First-principles data

* langasite-type Sr3Fe3SbSi2O14: hybrid DFT (HSE06) (remark: the magnetic order is undecided) maximum atomic magnetic moment μ_max 3.85 μ_B, J_s 0.19 T, E(lowest non-FM order) − E(FM) -13 meV per magnetic atom [experimental value: ordered moment 4.31 μB (for Fe, 1.8 K, neutron powder diffraction)]
* NaY(PO4)F (No. 12): DD-RSH-CAM with spin-orbit coupling calculated DD-RSH-CAM direct–fundamental gap difference E_g,dir − E_g 0.06 eV
* silver metagermanate (No. 19): DFT (r2SCAN) ρ 6.50 g/cm^3, energy relative to competing phases 15 meV/atom, atomisation energy per atom 4.00 eV/atom
* magnesium orthotellurate (No. 148), start: r²SCAN: GW (G0W0 from r2SCAN) calculated band-gap energy 6.5 eV
* ordered SnTe0.0625S1.9375 (No. 160), (0001) face: DFT (r2SCAN) surface formation energy 0.4 J/m^2
* Y18Cu6GeSi5S42 (No. 146), (01-12) face: DFT (r2SCAN) (remark: perhaps lowered by a distortion) surface formation energy 0.7 J/m^2
* W5MnB18 (No. 156): DFT (LDA) E_f -0.3 eV/atom
* Ca3Al2Ge2 (No. 71): DFT (r2SCAN) calculated band-gap energy 0.0 eV